Calculations on MgAl2O4 spinel (Fd-3m) (-0.8% biaxial strain in the (111) plane) with rigid-ion Morse (force field) yield a strain energy of 1.561 meV atom⁻¹ and a mean biaxial stress (tension positive) of -3.371 GPa. Calculations on Al$_{5}$N$_{2}$AsSb$_{2}$ (R3m) with GGA-PBEsol yield a D(E) averaged from about 0.2 eV below to about 0.2 eV above E$_{F}$ of 0.316 states/eV per atom. With optB88-vdW, we obtain for KInSe$_{2}$ (P$\bar{3}$m1) a directionally averaged hole effective mass (harmonic mean) of 0.604 mₑ. With PET-OMat-S (machine-learned potential), we obtain for SnPbS$_{4}$ (P2$_{1}$/c) a formation enthalpy of -0.25 eV per atom. With LDA, we obtain for VIr$_{3}$ (Pm$\bar{3}$m) an atomic volume of 13.4 Å3/atom. When it is measured, the volume is 13.85 Å³/atom (diffraction). With r2SCAN+D3(BJ), we obtain for KAuSe2 (P4/mbm) (remark: doubtful) an average ε$_{∞}$ of 7.432 and a long-wavelength refractive index n$_{∞}$ averaged over polarisation directions of 2.726. Calculations on CuAu-ordered InGaP2 (P-4m2) (+0.5% uniaxial strain along [001]) with rVV10 yield a strain energy of 0.122 meV atom⁻¹ and an axial stress under uniaxial loading (tensile positive) of 0.349 GPa. With SOGGA11, we obtain for Na$_{2}$RhO$_{2}$F (P$\bar{3}$m1) a stiffness matrix element C33 of 138.3 GPa, a stiffness matrix element C44 of 42.02 GPa, a Poisson's ratio (Voigt–Reuss–Hill average) of 0.244, a polycrystalline longitudinal sound velocity of 5.880 km/s, a polycrystalline shear wave velocity of 3.423 km/s and an elastic Debye temperature θ$_{D}$ of 491.9 K. With r2SCAN+D3(BJ), we obtain for Ra$_{4}$AsP$_{3}$H$_{4}$ (R3m) (remark: doubtful: it includes the strain energy of another functional's geometry) a formation enthalpy of -0.83 eV per atom. With HSE, we obtain for BaSrLa2F10 (C2) an average electron effective mass of 0.70 mₑ. Calculations on W$_{2}$Ni (Cmmm) with r²SCAN yield a softest optical mode frequency at q = 0 (negative if unstable) of 116.0 1/cm. With GGA-PBEsol, we obtain for TaNbCo$_{4}$Al$_{6}$ (I4/mmm) (in the unit cell of TaNbRh$_{4}$Al$_{6}$) a total magnetic moment per atom of 0.05 Bohr magnetons per atom. With LDA, we obtain for InAl$_{2}$Ga$_{3}$N$_{6}$ (P1) a calculated VBM–CBM gap of 2.26 eV. Calculations on BaSnP2O8 (C2/m) with GGA-PBEsol yield a calculated min. direct gap of 4.037 eV. In the lab, BaSnP2O8 (C2/m) shows an optical gap of 3.65 eV (UV absorption edge, UV-Vis absorption). With HSE, we obtain for V$_{6}$IrGe (Pm$\bar{3}$) (remark: without LO-TO splitting) a highest optical phonon frequency at Γ of 335 1/cm. With mTASK, we obtain for Sc$_{3}$CuO$_{6}$ (P$\bar{1}$) a calculated min. direct gap of 1.445 eV. With AM05, we obtain for Ta$_{3}$Nb$_{2}$Rh (P4/mmm) an atomic volume of 16.9 Å3/atom. Calculations on NiAs-type AuSn with r²SCAN yield an atomic volume of 23.0 Å3/atom. In the lab, it shows a volume of 22.35 Å³/atom (diffraction). With PBEsol+D3(BJ), we obtain for hcp argon (remark: without LO-TO splitting) a highest optical phonon frequency at Γ of 71 1/cm. Calculations on MoWTe4 (P-6m2) (1 + 1 superlattice) with HSE yield a calculated VBM–CBM gap of 1.21 eV. With PET-OMat-S (machine-learned potential), we obtain for Zr2AuCu (I4/mmm) (remark: doubtful: it relaxed to a cell whose proportions differ from the given one's by over 8%) a stiffness matrix element C11 of 151.0 GPa, a stiffness matrix element C12 of 79.67 GPa, a stiffness matrix element C13 of 112.0 GPa, a stiffness matrix element C33 of 176.6 GPa and a stiffness matrix element C44 of 51.54 GPa. With r²SCAN, we obtain for Rh$_{2}$PdAl$_{3}$ (P4/mmm) an electron-phonon resistivity at 300 K of 9.9 μΩ-cm. With HSE, we obtain for SiGe (Imm2) (at 1.5 GPa) a calculated VBM–CBM gap of 0.56 eV. In experiments on Si0.5Ge0.5 (alloy, amorphous), the optical gap is 1.45 eV (film, hydrogenated a-Si,Ge:H, about 50 at.% Ge, glow discharge, Tauc plot). Calculations on ScNi$_{4}$Cd (F$\bar{4}$3m) (in the unit cell of ScNi$_{4}$Zn) with GGA-PBEsol yield an electron-phonon resistivity at 300 K of 11.0 μΩ-cm. With EAM (force field), we obtain for Ag$_{3}$Al$_{5}$ (P$\bar{6}$m2) (remark: without LO-TO splitting) a highest optical phonon frequency at Γ of 267 1/cm. With mBEEF, we obtain for Al$_{2}$NP (P3m1) an atomic volume of 14.9 Å3/atom. With r2SCAN+rVV10, we obtain for Ga$_{3}$VO$_{7}$ (R3m) (ε$_{biax}$ = -1% in the (11$\bar{2}$0) plane) a strain energy of 1.707 meV atom⁻¹ and a mean biaxial stress (tension positive) of -2.310 GPa. Calculations on NaGaAs (C2/m) (at a pressure of 3 GPa) with PET-MAD-S 1.6 (machine-learned potential) yield a softest optical mode frequency at q = 0 (negative if unstable) of 85.69 1/cm. Calculations on CaMnCr$_{4}$Se$_{8}$ (F$\bar{4}$3m) (-0.5% axial strain in the [111] direction) with r2SCAN+rVV10 yield a largest local spin magnetic moment μ$_{spin}$ of 4.467 μ_B. Calculations on ZrAuIn (P6$_{3}$/mmc) with PET-OMAD-S (machine-learned potential) (remark: without LO-TO splitting) yield a highest optical phonon frequency at Γ of 180 1/cm. With r2SCAN+D3(BJ)-ATM, we obtain for Na$_{2}$TlTaSe$_{4}$ (I$\bar{4}$2m) a softest optical mode frequency at q = 0 (negative if unstable) of 35.99 1/cm, an average ε$_{∞}$ of 6.144, a long-wavelength refractive index n$_{∞}$ averaged over polarisation directions of 2.479 and a n$_{e}$ − n$_{o}$ of 0.137. With r²SCAN, we obtain for Ba$_{2}$Zn$_{2}$SiGe (P$\bar{6}$m2) a D(E) averaged from about 0.2 eV below to about 0.2 eV above E$_{F}$ of 0.213 states/eV per atom, an intraband plasma frequency ω$_{p}$ (isotropic average) of 1.950 eV, an ω$_{p}$ (basal plane) of 2.261 eV, a ħω_p,c of 1.088 eV, a ρ × λ (directional average) of 64.89 10⁻¹⁶ Ω m² and a basal-plane resistivity scaling figure of merit (ρ$_{0λ}$) of 50.24 10⁻¹⁶ Ω m².